Simulation summary

At the PET-OMat-S (machine-learned potential) level, Ni5LiP (P4/mmm) (+1.5% strain applied along the [110] axis) shows an atomic volume of 11.4 Å3/atom.

According to PBEsol, Li2CoCrO4 (C2/m) (+1% strain applied along the [001] axis) has a cell parameter a of 9.556 Å, a b of 2.819 Å, a lattice constant c of 4.963 Å, a theoretical density of 4.759 g/cm³, a mean NN distance of 1.962 Å and a minimum first-shell distance around O of 1.922 Å.

According to r2SCAN, Li3Cu3P2S8 (P1) (remark: doubtful) has a hole conductivity effective mass (directional harmonic mean) of 0.877 m_0.

At the SCAN level, Ga4AsBi3 (P-43m) shows a R(589 nm) of 42.54 %, an index of refraction n for 589 nm light of 3.694, an extinction coefficient at 589 nm of 1.919, an index of refraction n for 193 nm light of 0.792 and an extinction coefficient at 193 nm of 2.149.

At the r2SCAN level, Nb2TaSiGe5 (C2) (+2.4% biaxial strain in the (001) plane) shows a DOS within ~0.2 eV of E_F of 0.358 states/eV per atom, a total energy per atom referenced to zero strain of 18.81 meV atom⁻¹ and an average in-plane normal stress (+ tensile, − compressive) of 7.523 GPa.

At the PBEsol level, LiCd2GaS4 (I-4) (+3% biaxial strain in the (001) plane) shows a hole conductivity effective mass (directional harmonic mean) of 0.466 m_0, a total energy per atom referenced to zero strain of 6.616 meV atom⁻¹ and an average in-plane normal stress (+ tensile, − compressive) of 1.599 GPa.

According to HSEsol, Bi2RuTiO6 (R-3m) (at a pressure of 1.5 GPa) has a calculated direct band gap of 0.634 eV.

According to HSE06, Fe5Co2Ni (R3m) has a formation energy per atom of -0.18 eV per atom.

At the r2SCAN+D3(BJ) level, C12H24N2S2 (P-1) (at 1.5 GPa) shows an atomic volume of 7.9 Å3/atom.

At the HSE06 level, CdHg3S4 (I-42m) shows a calculated direct band gap of 0.806 eV.

According to PBEsol, ilmenite-type MgSiO3 (biaxially strained by +3% in the (11-20) plane, cell otherwise fixed) has a calculated direct band gap of 5.411 eV. In the lab, unstrained MgSiO3 (enstatite, Pbca) shows a band gap of 8.8 eV (300 K, normal-incidence specular reflectance).

At the GW (G0W0@PBE) level, TiO2 (P6_3/mmc) shows a calculated direct band gap of 5.728 eV. Experiment gives TiO2 (anatase, I41/amd) a smallest direct gap of 3.98 eV (experiment quoted from earlier work).

At the SevenNet-l3i5 (machine-learned potential) level, ScB4N5 (I-4) shows an incompressibility of 262 GPa.

According to PET-OMat-S (machine-learned potential), La3Ni2N6 (I4/mmm) has a min. optical phonon freq. at Γ (imag. as negative) of 76.67 cm⁻¹.

At the rVV10 level, CaAuSb (P63mc) (+1.6% biaxial strain in the (10-10) plane) shows a DOS within ~0.2 eV of E_F of 0.096 states/eV per atom.

According to HSE06, SnZn4S3Se2 (Imm2) has a calculated band gap of 1.38 eV.

At the HSE06 level, ZrTiSe3Te (Cm) (at a pressure of 3 GPa) shows a calculated band gap of 0.00 eV.

According to PET-OMat-S (machine-learned potential), Mg4Au3In (P4/mmm) has an atomic volume of 19.1 Å3/atom.

According to vdW-DF-cx, As2SSe2 (C2/m) (at 2 GPa) has an atomic volume of 22.1 Å3/atom.

According to r2SCAN+D3(BJ), As2O3 (P2_1/m) has a theoretical density of 4.183 g/cm³, a mean NN distance of 1.801 Å, a cell parameter a of 6.430 Å, a b of 7.534 Å, a lattice constant c of 6.765 Å and a conventional unit cell angle β of 106.5 degrees. Experiment gives As2O3 (cubic, Fd-3m) a density of 3.86 g/cm³.

At the MS1 level, MnCo2Ni (P4/mmm) shows a net magnetization of 1.97 μB per atom.

According to vdW-DF2, CoNi2Sn4 (R-3m) (remark: doubtful: it includes the strain energy of another functional's geometry) has a formation energy per atom of 0.11 eV per atom.

At the PBEsol+DMFT level, CoRu5Sn6 (C2/m) (+2.4% biaxial strain in the (001) plane) shows a long-time d-shell moment in the paramagnet (maximum over sites) of 0.969 μ_B, a max. instantaneous d moment of 1.578 μ_B and a quasiparticle mass enhancement of 1.806.

According to MACE-MPA-0+D3(BJ) (machine-learned potential), As2S3 (P-1) ((001) in-plane biaxial strain of -1%) has a total energy per atom referenced to zero strain of 0.850 meV atom⁻¹ and an average in-plane normal stress (+ tensile, − compressive) of -0.581 GPa.

According to PBEsol, B2Al6N4Sb3As (Cm) has a formation energy per atom of -0.04 eV per atom.

According to LAK, Pt2Si3 (P6_3/mmc) (at a pressure of 8 GPa) has an atomic volume of 15.4 Å3/atom.

According to PET-OMat-S (machine-learned potential), Mn3N2 (I4/mmm) ((001) in-plane biaxial strain of +1%) (remark: not the ground state) has an atomic volume of 9.8 Å3/atom.

At the HSE12s level, Fe5Pt4Ni (P4/mmm) (+1.5% uniaxial strain along [001]) shows a net magnetization of 1.89 μB per atom.

According to r2SCAN, cooperite (PtS) ((001) in-plane biaxial strain of -0.75%) has an average electron effective mass of 1.07 m_0.

According to PBEsol, In3Ga2BSb6 (P3m1) ((11-20) in-plane biaxial strain of +1%) has a total energy per atom referenced to zero strain of 1.389 meV atom⁻¹ and an average in-plane normal stress (+ tensile, − compressive) of 0.960 GPa.

According to optPBE-vdW, Hf2CSb (P6_3/mmc) has a min. optical phonon freq. at Γ (imag. as negative) of 56.03 cm⁻¹.

According to HSE06+D3, TeP2O6F2 (P-3) (+2% biaxial strain in the (0001) plane) has a calculated band gap of 4.97 eV.